First-principles data

Calculations on AlBN2 (R3m) (-1.5% biaxial strain in the (0001) plane) with PBEsol yield a unit-cell edge length a of 2.801 angstrom, a c lattice constant of 28.11 angstrom, a D_calc of 3.433 g/cm^3, an avg. NN distance rNN of 1.647 angstrom, a smallest first-neighbour distance of nitrogen of 1.518 angstrom and a longest center-to-vertex distance in the N coordination polyhedron of 1.885 angstrom.
Calculations on AlH3 (R-3c) (at 1.5 GPa) with PBEsol yield a unit-cell edge length a of 4.276 angstrom, a c lattice constant of 11.70 angstrom, a D_calc of 1.614 g/cm^3, an avg. NN distance rNN of 1.718 angstrom, a smallest first-neighbour distance of aluminum of 1.718 angstrom and a longest center-to-vertex distance in the Al coordination polyhedron of 1.718 angstrom. In the lab, AlH3 (R-3c) at ambient pressure shows a = 4.449, c = 11.804 Å (powder) and a density of 1.48 g/cm³.
With PBEsol, we obtain for tetragonal ordered Ga₀.₅Al₀.₅N (P4/mmm, No. 123) (+2.4% isotropic strain within the (001) plane) a unit-cell edge length a of 2.996 angstrom, a c lattice constant of 4.062 angstrom, a D_calc of 5.678 g/cm^3, an avg. NN distance rNN of 2.031 angstrom, a smallest first-neighbour distance of gallium of 2.031 angstrom and a longest center-to-vertex distance in the Ga coordination polyhedron of 2.119 angstrom.
With PBEsol, we obtain for fluorite CdF2 (Fm-3m) a unit-cell edge length a of 5.396 angstrom, a D_calc of 6.358 g/cm^3, an avg. NN distance rNN of 2.337 angstrom and an average distance from Cd to its 8 nearest neighbors of 2.337 angstrom. In experiments on it, a = 5.41 Å (CaF2 type) and the density is 6.33 g/cm³ (298 K).
Calculations on AlB2-type molybdenum diboride with PBEsol yield a unit-cell edge length a of 3.017 angstrom, a c lattice constant of 3.289 angstrom, a D_calc of 7.532 g/cm^3, an avg. NN distance rNN of 1.960 angstrom and an average distance from Mo to its 12 nearest neighbors of 2.395 angstrom. Experiment gives it a = 3.05, c = 3.113 Å (AlB2 type, high-temperature form) and a density of 7.78 g/cm³ (AlB2 type, X-ray density).
Calculations on zinc-blende BP (F-43m) with PBEsol yield a unit-cell edge length a of 4.523 angstrom, a D_calc of 3.000 g/cm^3, an avg. NN distance rNN of 1.958 angstrom, a smallest first-neighbour distance of phosphorus of 1.958 angstrom and a longest center-to-vertex distance in the P coordination polyhedron of 1.958 angstrom. Experiment gives it a = 4.54 Å (zincblende, 298 K) and a density of 2.89 g/cm³ (sphalerite, 300 K, pycnometry).
With PBEsol, we obtain for zinc-blende ZnO (pressurized to 15 GPa) a unit-cell edge length a of 4.424 angstrom, a D_calc of 6.241 g/cm^3, an avg. NN distance rNN of 1.916 angstrom, a smallest first-neighbour distance of zinc of 1.916 angstrom, a longest center-to-vertex distance in the Zn coordination polyhedron of 1.916 angstrom and a dilatation ΔV/V of -8.095 %. As measured, ZnO (P63mc) at ambient pressure has a density of 5.606 g/cm³ (bulk). As measured, ZnO (zinc-blende, F-43m) at ambient pressure has a = 4.47 Å.
With PBEsol, we obtain for zinc telluride a unit-cell edge length a of 6.069 angstrom, a D_calc of 5.736 g/cm^3, an avg. NN distance rNN of 2.628 angstrom, a smallest first-neighbour distance of zinc of 2.628 angstrom and a longest center-to-vertex distance in the Zn coordination polyhedron of 2.628 angstrom. In the lab, ZnTe (F-43m) shows a = 6.08 Å (zincblende (B3)) and a density of 5.72 g/cm³.
With PBE+D3(BJ), we obtain for rhombohedral GaAlO₃ (R3m, No. 160) (+0.5% isotropic strain within the (0001) plane) a unit-cell edge length a of 3.034 angstrom, a c lattice constant of 19.50 angstrom, a D_calc of 4.636 g/cm^3, an avg. NN distance rNN of 1.864 angstrom, a smallest first-neighbour distance of gallium of 1.838 angstrom and a longest center-to-vertex distance in the Ga coordination polyhedron of 1.846 angstrom.
With PBEsol, we obtain for hexagonal magnesium diboride a unit-cell edge length a of 3.067 angstrom, a c lattice constant of 3.486 angstrom, a D_calc of 2.685 g/cm^3, an avg. NN distance rNN of 2.009 angstrom and an average distance from Mg to its 12 nearest neighbors of 2.485 angstrom. When it is measured, a = 3.086, c = 3.528 Å (powder XRD) and the density is 2.62 g/cm³ (AlB2 type, powder, directly measured).
Calculations on rosiaite (lead metaantimonate) with PBEsol yield a unit-cell edge length a of 5.334 angstrom, a c lattice constant of 5.366 angstrom, a D_calc of 6.866 g/cm^3, an avg. NN distance rNN of 2.070 angstrom, a smallest first-neighbour distance of lead of 2.555 angstrom and a longest center-to-vertex distance in the Pb coordination polyhedron of 2.555 angstrom. Experiment gives it a = 5.301, c = 5.379 Å (diffraction).
With PBEsol, we obtain for rhombohedral Ba₂PCl (R3̄m, No. 166) a unit-cell edge length a of 4.588 angstrom, a c lattice constant of 22.33 angstrom, a D_calc of 4.174 g/cm^3 and an avg. NN distance rNN of 3.189 angstrom. Experiment gives it a = 4.631, c = 22.71 Å (diffraction) and a density of 4.01 g/cm³ (anti-α-NaFeO2 type).
With PBEsol, we obtain for MgO (Fm-3m) a unit-cell edge length a of 4.216 angstrom, a D_calc of 3.572 g/cm^3, an avg. NN distance rNN of 2.108 angstrom and an average distance from Mg to its 6 nearest neighbors of 2.108 angstrom. Experiment gives it a = 4.2 Å (periclase, fully sintered) and a density of 3.6 g/cm³ (periclase, 298 K).
With PBEsol, we obtain for D022 NbAl3 (I4/mmm) (-2% uniaxial strain along [110]) a unit-cell edge length a of 3.789 angstrom, a c lattice constant of 8.596 angstrom, a D_calc of 4.680 g/cm^3, an avg. NN distance rNN of 2.650 angstrom, a smallest first-neighbour distance of aluminum of 2.650 angstrom and a longest center-to-vertex distance in the Al coordination polyhedron of 2.865 angstrom. Measurements on unstrained NbAl3 (DO22, I4/mmm) find a density of 4.5 g/cm³ (approximate). Measurements on unstrained NbAl3 (D0_22, I4/mmm) find a = 3.845, c = 8.601 Å.
Calculations on zinc-blende boron nitride (-1% isotropic strain within the (111) plane) with PBEsol yield a unit-cell edge length a of 3.585 angstrom, a D_calc of 3.577 g/cm^3, an avg. NN distance rNN of 1.549 angstrom, a smallest first-neighbour distance of boron of 1.549 angstrom, a longest center-to-vertex distance in the B coordination polyhedron of 1.563 angstrom and a perpendicular strain ε⊥ along the (111) normal of 0.165 %. When unstrained BN (cubic (β), F-43m) is measured, the density is 3480 kg/m³. When unstrained BN (zincblende, F-43m) is measured, a = 3.615 Å (298 K).
With r²SCAN, we obtain for B1 lead(II) sulfide a unit-cell edge length a of 5.975 angstrom, a D_calc of 7.451 g/cm^3, an avg. NN distance rNN of 2.987 angstrom, a smallest first-neighbour distance of lead of 2.987 angstrom and a longest center-to-vertex distance in the Pb coordination polyhedron of 2.987 angstrom. Experimentally, it has a = 5.936 Å (cubic, 299 K) and a density of 7.5 g/cm³ (cubic).
Calculations on alpha-quartz silicon dioxide (P3₁21, No. 152) with PBEsol yield a unit-cell edge length a of 4.958 angstrom, a c lattice constant of 5.453 angstrom, a D_calc of 2.578 g/cm^3, an avg. NN distance rNN of 1.621 angstrom and a shortest interatomic distance involving Si of 1.621 angstrom. As measured, it has a = 4.914, c = 5.406 Å (low quartz, 298 K, synthetic, containing Li and Al in solid solution) and a density of 2.651 g/cm³ (low quartz (trigonal)).
Calculations on Cu2Al3 (P-3m1) (-2% biaxial strain in the (0001) plane) with PBEsol yield a unit-cell edge length a of 4.016 angstrom, a c lattice constant of 5.029 angstrom, a D_calc of 4.918 g/cm^3, an avg. NN distance rNN of 2.456 angstrom, a smallest first-neighbour distance of aluminum of 2.454 angstrom and a longest center-to-vertex distance in the Al coordination polyhedron of 2.914 angstrom. In the lab, unstrained Cu2Al3 (P-3m1) shows a = 4.106, c = 5.094 Å (powder).
With PBEsol, we obtain for B20 PtAl a unit-cell edge length a of 4.868 angstrom, a D_calc of 12.79 g/cm^3 and an avg. NN distance rNN of 2.596 angstrom. Experiment gives PtAl (P213) a = 4.855 Å (B20) and a density of 12.8 g/cm³ (X-ray).
Calculations on tetragonal ZrNi₂Si₂ (I4/mmm, No. 139) with PBEsol yield a unit-cell edge length a of 3.732 angstrom, a c lattice constant of 9.635 angstrom, a D_calc of 6.552 g/cm^3 and an avg. NN distance rNN of 2.374 angstrom. Measurements on it find a = 3.75, c = 9.68 Å (diffraction).
With PBEsol, we obtain for rock-salt LiCl (Fm-3m) (at 5 GPa) a unit-cell edge length a of 4.877 angstrom, a D_calc of 2.428 g/cm^3, an avg. NN distance rNN of 2.438 angstrom, a smallest first-neighbour distance of chlorine of 2.438 angstrom, a longest center-to-vertex distance in the Cl coordination polyhedron of 2.438 angstrom and a dilatation ΔV/V of -10.52 %. Measurements on LiCl (Fm-3m) at ambient pressure find a density of 2065 kg/m³. Measurements on LiCl (NaCl structure, Fm-3m) at ambient pressure find a = 5.14 Å (298 K).
With PBEsol, we obtain for cubic Laves phase Au₂Bi (pressurized to 6 GPa) a unit-cell edge length a of 7.828 angstrom, a D_calc of 16.69 g/cm^3, an avg. NN distance rNN of 2.927 angstrom, a smallest first-neighbour distance of gold of 2.768 angstrom, a longest center-to-vertex distance in the Au coordination polyhedron of 2.768 angstrom and a dilatation ΔV/V of -4.233 %. In the lab, Au2Bi (maldonite, Fd-3m) at ambient pressure shows a = 7.958 Å and a density of 15.46 g/cm³.
With PBEsol, we obtain for AlBNP (P3m1) (+1.6% biaxial strain in the (0001) plane) a unit-cell edge length a of 3.205 angstrom, a c lattice constant of 5.279 angstrom, a D_calc of 2.926 g/cm^3, an avg. NN distance rNN of 1.778 angstrom, a smallest first-neighbour distance of boron of 1.595 angstrom and a longest center-to-vertex distance in the B coordination polyhedron of 1.595 angstrom.
Calculations on rutile stannic oxide (-1% isotropic strain within the (001) plane) with PBEsol yield a unit-cell edge length a of 4.723 angstrom, a c lattice constant of 3.237 angstrom, a D_calc of 6.932 g/cm^3, an avg. NN distance rNN of 2.047 angstrom, a smallest first-neighbour distance of tin of 2.047 angstrom and a longest center-to-vertex distance in the Sn coordination polyhedron of 2.071 angstrom. As measured, unstrained SnO2 (P42/mnm) has a density of 7 g/cm³ (288 to 298 K). As measured, unstrained SnO2 (rutile (cassiterite), P42/mnm) has a = 4.738 Å (ceramic, X-ray diffraction).
Calculations on tetragonal diplatinum silicide (I4/mmm, No. 139) with r²SCAN yield a unit-cell edge length a of 3.947 angstrom, a c lattice constant of 5.959 angstrom, a D_calc of 14.96 g/cm^3, an avg. NN distance rNN of 2.473 angstrom, a smallest first-neighbour distance of silicon of 2.473 angstrom and a longest center-to-vertex distance in the Si coordination polyhedron of 2.473 angstrom. Experimentally, it has a = 3.933, c = 5.91 Å (α, ZrH2 type, at 34 at.% Si) and a density of 15.196 g/cm³ (α, ZrH2 type, at 34 at.% Si, X-ray density).
Calculations on epsilon-zirconium dihydride (pressurized to 16 GPa) with PBEsol yield a unit-cell edge length a of 3.444 angstrom, a c lattice constant of 4.100 angstrom, a D_calc of 6.369 g/cm^3, an avg. NN distance rNN of 2.004 angstrom, a smallest first-neighbour distance of hydrogen of 2.004 angstrom and a longest center-to-vertex distance in the H coordination polyhedron of 2.050 angstrom. As measured, ZrH2 (I4/mmm) at ambient pressure has a density of 5.6 g/cm³ (298 K). As measured, ZrH2 (tetragonal, I4/mmm) at ambient pressure has a = 3.519 Å (298 K, body-centred tetragonal cell).
With PBEsol, we obtain for cubic MgAg₂In (Fm3̄m, No. 225) a unit-cell edge length a of 6.641 angstrom, a D_calc of 8.049 g/cm^3 and an avg. NN distance rNN of 2.875 angstrom.
With PBEsol, we obtain for Hf2Pd (I4/mmm) (-0.5% biaxial strain in the (001) plane) a unit-cell edge length a of 3.243 angstrom, a c lattice constant of 10.71 angstrom, a D_calc of 13.67 g/cm^3, an avg. NN distance rNN of 2.848 angstrom, a smallest first-neighbour distance of palladium of 2.848 angstrom and a longest center-to-vertex distance in the Pd coordination polyhedron of 2.848 angstrom. Experiment gives unstrained Hf2Pd (I4/mmm) a = 3.251, c = 11.061 Å (X-ray powder diffraction).
With PBEsol, we obtain for antiperovskite Ca3NBi (Pm-3m) a unit-cell edge length a of 4.849 angstrom, a D_calc of 4.999 g/cm^3, an avg. NN distance rNN of 2.625 angstrom and an average distance from Ca to its 2 nearest neighbors of 2.425 angstrom. As measured, Ca3NBi (Pm-3m) has a = 4.888 Å (diffraction).
Calculations on half-Heusler TiNiSb with PBEsol yield a unit-cell edge length a of 5.874 angstrom, a D_calc of 7.483 g/cm^3 and an avg. NN distance rNN of 2.543 angstrom. Measurements on it find a = 5.878 Å (diffraction).
With PBEsol, we obtain for trigonal ordered AlP₀.₅Sb₀.₅ (P3m1, No. 156) (-3% isotropic strain within the (0001) plane) a unit-cell edge length a of 3.972 angstrom, a c lattice constant of 6.878 angstrom, a D_calc of 3.652 g/cm^3, an avg. NN distance rNN of 2.426 angstrom, a smallest first-neighbour distance of aluminum of 2.371 angstrom and a longest center-to-vertex distance in the Al coordination polyhedron of 2.651 angstrom.
Calculations on AlB2-type NbB2 (P6/mmm) (at 6 GPa) with PBEsol yield a unit-cell edge length a of 3.077 angstrom, a c lattice constant of 3.265 angstrom, a D_calc of 7.106 g/cm^3, an avg. NN distance rNN of 1.988 angstrom, a smallest first-neighbour distance of niobium of 2.412 angstrom and a longest center-to-vertex distance in the Nb coordination polyhedron of 2.412 angstrom. In the lab, NbB2 (AlB2-type hexagonal, P6/mmm) at ambient pressure shows a = 3.111, c = 3.267 Å (ceramic, X-ray diffraction). In the lab, NbB2 (hexagonal, P6/mmm) at ambient pressure shows a density of 6.97 g/cm³.